GGA-PBEsol run on BaSrRu2O6 [Amm2], +1% uniaxial strain along [001] finished: length of lattice vector a = 7.435 Å, unit-cell parameter b = 3.242 Å, c-axis lattice parameter = 10.43 Å, D_calc = 6.911 g cm⁻³, average nearest-neighbor distance = 2.110 Å, d_min(Ru–first shell) = 1.933 Å
GGA-PBE run on rhombohedral copper aluminum oxide [R3m] finished: length of lattice vector a = 3.127 Å, c-axis lattice parameter = 16.28 Å, D_calc = 4.427 g cm⁻³, average nearest-neighbor distance = 1.837 Å, min. NN distance for Cu = 2.021 Å; vs measured: CuAlO2 (rhombohedral, R-3m): density = 5.104 g/cm³ (X-ray)
GGA-PBE run on tetragonal Co9InZn2 [I4mm] finished: length of lattice vector a = 3.675 Å, c-axis lattice parameter = 21.46 Å
PBE+D3(BJ) run on trigonal ordered WS1.75Te0.25 [P3m1], +1.5% strain applied along the [11-20] axis finished: length of lattice vector a = 3.198 Å, c-axis lattice parameter = 24.62 Å, D_calc = 8.207 g cm⁻³, average nearest-neighbor distance = 2.433 Å, d_min(W–first shell) = 2.397 Å, longest W–neighbour distance in the first coordination sphere = 2.710 Å
GGA-PBE run on Ga3AlO6 [R3] finished: length of lattice vector a = 5.001 Å, c-axis lattice parameter = 13.51 Å, D_calc = 5.656 g cm⁻³, average nearest-neighbor distance = 1.927 Å
GGA-PBEsol run on indium antimonide-IV [Cmcm], +1.6% strain applied along the [001] axis finished: length of lattice vector a = 6.018 Å, unit-cell parameter b = 6.209 Å, c-axis lattice parameter = 17.55 Å, D_calc = 7.188 g cm⁻³, average nearest-neighbor distance = 2.988 Å, d_min(Sb–first shell) = 2.940 Å; vs measured: unstrained InSb (F-43m): density = 5.775 g/cm³ (298 K)
PBE+U run on AgNi2SbO4 [P4/nmm] finished: length of lattice vector a = 7.169 Å, c-axis lattice parameter = 4.891 Å
GGA-PBEsol run on tetragonal ordered Ba0.5Ca0.5TiO3 [P4/mmm], ε_biax = +0.75% in the (001) plane finished: length of lattice vector a = 3.947 Å, c-axis lattice parameter = 7.781 Å, D_calc = 5.056 g cm⁻³, average nearest-neighbor distance = 2.104 Å, d_min(Ti–first shell) = 1.885 Å, longest Ti–neighbour distance in the first coordination sphere = 2.006 Å
r²SCAN run on tetragonal Ag2Al3Cu2 [I4mm], ε_biax = +1% in the (001) plane finished: length of lattice vector a = 3.208 Å, c-axis lattice parameter = 19.92 Å, D_calc = 6.868 g cm⁻³, average nearest-neighbor distance = 2.589 Å, d_min(Cu–first shell) = 2.478 Å, longest Cu–neighbour distance in the first coordination sphere = 2.767 Å
GGA-PBEsol run on Co2Pd2Mn [R3m], -2.4% biaxial strain in the (0001) plane finished: length of lattice vector a = 2.604 Å, c-axis lattice parameter = 31.70 Å, D_calc = 10.32 g cm⁻³, average nearest-neighbor distance = 2.506 Å, d_min(Co–first shell) = 2.404 Å, longest Co–neighbour distance in the first coordination sphere = 2.615 Å
GGA-PBEsol run on HfTiN2 [P4/mmm] finished: length of lattice vector a = 3.096 Å, c-axis lattice parameter = 4.361 Å, D_calc = 10.11 g cm⁻³, average nearest-neighbor distance = 2.181 Å
GGA-PBEsol run on GeSi3C3Sn [R3m] finished: length of lattice vector a = 3.335 Å, c-axis lattice parameter = 34.52 Å, D_calc = 4.668 g cm⁻³, average nearest-neighbor distance = 1.981 Å
PBE+U run on trigonal CoF6NaV [P321] finished: length of lattice vector a = 9.187 Å, c-axis lattice parameter = 4.571 Å
rVV10 run on orthorhombic AlB3N4 [Amm2], 1.5 GPa finished: length of lattice vector a = 2.648 Å, unit-cell parameter b = 12.64 Å, c-axis lattice parameter = 9.421 Å, D_calc = 2.432 g cm⁻³, average nearest-neighbor distance = 1.517 Å, d_min(N–first shell) = 1.365 Å
PBE+U run on NaNi2SbO4 [P4/nmm] finished: length of lattice vector a = 7.226 Å, c-axis lattice parameter = 4.668 Å
GGA-PBEsol run on D022 VPd3 [I4/mmm] finished: length of lattice vector a = 3.814 Å, c-axis lattice parameter = 7.703 Å, D_calc = 10.97 g cm⁻³, average nearest-neighbor distance = 2.697 Å, d_min(V–first shell) = 2.697 Å, longest V–neighbour distance in the first coordination sphere = 2.710 Å; vs measured: a = 3.847, c = 7.753 Å (diffraction)
GGA-PBE run on h-scandium nitride, starting from the P63/mmc structure finished: length of lattice vector a = 3.731 Å, c-axis lattice parameter = 4.506 Å, D_calc = 3.604 g cm⁻³, average nearest-neighbor distance = 2.154 Å, min. NN distance for Sc = 2.154 Å; vs measured: ScN (cubic, Fm-3m): density = 4.21 g/cm³ (theoretical density)
GGA-PBEsol run on trigonal Al3AsNP [P3m1], +1.2% strain applied along the [0001] axis finished: length of lattice vector a = 3.641 Å, c-axis lattice parameter = 9.202 Å, D_calc = 3.158 g cm⁻³, ⟨ε_⊥⟩ = -0.366 %
GGA-PBE run on GeSi4C4Sn [Imm2] finished: length of lattice vector a = 3.122 Å, unit-cell parameter b = 18.04 Å, c-axis lattice parameter = 4.652 Å, D_calc = 4.458 g cm⁻³, average nearest-neighbor distance = 1.991 Å, d_min(C–first shell) = 1.878 Å
GGA-PBEsol run on orthorhombic ordered Hf0.75Ti0.25O2 [Immm] finished: length of lattice vector a = 6.276 Å, unit-cell parameter b = 6.727 Å, c-axis lattice parameter = 6.730 Å, D_calc = 8.314 g cm⁻³, average nearest-neighbor distance = 2.008 Å
GGA-PBEsol run on 3C-silicon carbide finished: length of lattice vector a = 4.356 Å, D_calc = 3.222 g cm⁻³, average nearest-neighbor distance = 1.886 Å, d_min(C–first shell) = 1.886 Å, longest C–neighbour distance in the first coordination sphere = 1.886 Å; vs measured: a = 4.359 Å (β (fcc)), density = 3.21 g/cm³ (β (3C), 293 K)
r²SCAN run on In6AsSb5 [P3m1], +2% biaxial strain in the (0001) plane finished: length of lattice vector a = 4.680 Å, c-axis lattice parameter = 22.18 Å, D_calc = 5.418 g cm⁻³, average nearest-neighbor distance = 2.806 Å, d_min(Sb–first shell) = 2.837 Å, longest Sb–neighbour distance in the first coordination sphere = 2.856 Å
r²SCAN run on trigonal Au5Pd3Sn8 [P-3m1] finished: length of lattice vector a = 4.219 Å, c-axis lattice parameter = 22.57 Å, D_calc = 10.76 g cm⁻³, average nearest-neighbor distance = 2.782 Å, d_min(Au–first shell) = 2.788 Å, longest Au–neighbour distance in the first coordination sphere = 2.902 Å
GGA-PBE run on BaCd2P2 [P-3m1] finished: length of lattice vector a = 4.446 Å, c-axis lattice parameter = 7.596 Å, D_calc = 5.416 g cm⁻³, average nearest-neighbor distance = 2.800 Å; vs measured: a = 4.402 Å (powder, Guinier X-ray diffraction)